First-principles data

MgCrF6 [R-3] / r²SCAN+U / average volume per atom 12.0 Å³/atom; vs expt.: volume = 12.29 Å³/atom (diffraction)
Mo3CoB3(0 1 0) surface [Cmcm], spin-unpolarized / DFT-r2SCAN / γ_surf 3.37 J/m2
Co2GeP(0 1 1) surface [Pmn21], spin-unpolarized / DFT-r2SCAN / γ_surf 1.88 J/m2
magnesium aluminium oxide spinel [Fd-3m] / DFT-HSE06 / theoretical minimum direct band gap 7.22 eV / density 3.59 g cm⁻³ / E_hull (compound itself excluded from the hull) -47 meV/atom; vs expt.: density = 3.578 g/cm³ (spinel, 298 K)
Ag2GaAlS4 [I-4] / DFT-r2SCAN / density 4.28 g cm⁻³ / E_hull (compound itself excluded from the hull) 1 meV/atom / cohesive energy 3.77 eV per atom
Hf3CuSi3(1 1 3) surface [C2/m] / DFT-r2SCAN / vacuum work function 4.38 eV
aluminum orthotantalate (AlTaO4) [C2/m] / DFT-r2SCAN / magnetization M 0.00 μ_B/atom
BeGeN2 [Pna21] / DFT-r2SCAN / density 4.96 g cm⁻³ / E_hull (compound itself excluded from the hull) -161 meV/atom / cohesive energy 5.08 eV per atom